[GFN1-xTB (tight binding)] rutile TiO2, indium atom occupying a titanium lattice site, x_In = 12.5%: computed width of the largest electronic gap close to EF = 1.467 eV, computed energy gap between occupied and unoccupied states = 0.000 eV [expt.: undoped TiO2 (rutile, P42/mnm): band gap 3.0 eV (direct)]
[DFT-LDA] Cd1 Sn1 Te2 (11-20) surface (space group #166), 6.5 Å thin film: surface formation energy = 0.52 J/m^2
[MACE-MPA-0 (machine-learned potential)] C3 Ta2 V1 (space group #164): E_f = -0.55 eV per atom
[r2SCAN meta-GGA] As5 Ga2 In4 P1 (space group #8): electron effective mass m* = 0.03 m0
[optB88-vdW] HfO2 (space group Pbca), (001) surface, 15.2 Å film: EA = 3.84 eV [expt.: HfO2 (phase not stated): electron affinity 2.7 eV]
[DFT-LDA] Si3 Ta5 (space group #69), neutral silicon monovacancy (10-fold site), in the silicon-rich limit, using a cell of 32 atoms (remark: doubtful: it includes the strain energy of another functional's geometry): defect formation energy = 4.58 eV
[PET-OMat-S+D3(BJ) (machine-learned potential)] S3 Se1 Sn2 (space group #156), neutral hydrogen interstitial defect, 24-atom supercell, elemental reference states: defect formation energy = 0.34 eV
[DFT (PBEsol)] tetragonal SrHfO3 (space group I4/mcm): length of lattice vector a = 5.698 Å, cell length c = 8.243 Å, crystal density = 7.796 g cm⁻³, ⟨dNN⟩ = 2.167 Å, minimum atomic pair distance r_min = 2.061 Å [expt.: SrHfO3 (orthorhombic perovskite, Pnma): density 7.6 g/cm³]
[DFT (PBE)] clinopyroxene MgGeO3 (001) surface (space group #15), 5.1 Å thin film: computed direct gap Eg,dir = 2.718 eV [expt.: bulk MgGeO3 (Pbca): optical gap 5.68 eV (polycrystal, 295 K, diffuse reflectance)]
[RPBE] Nb1 Ta1 (110) surface (space group #221), 13.9 Å thin film: electron work function = 4.67 eV
[DFT (PBEsol)] Ge1 O4 Ti1 (010) surface (space group #65), 9.6 Å thin film: VBM depth below vacuum = 7.47 eV
[HSE06@PBE] cristobalite-type GeO2 (space group #92), aluminum atom occupying a germanium lattice site, 1/8 substitution: computed width of the largest electronic gap close to EF = 4.163 eV, computed energy gap between occupied and unoccupied states = 0.658 eV, cell spin magnetic moment = 0.998 Bohr magnetons, largest on-site spin moment = 0.121 Bohr magnetons [expt.: undoped GeO2 (rutile, P42/mnm): band gap 4.68 eV]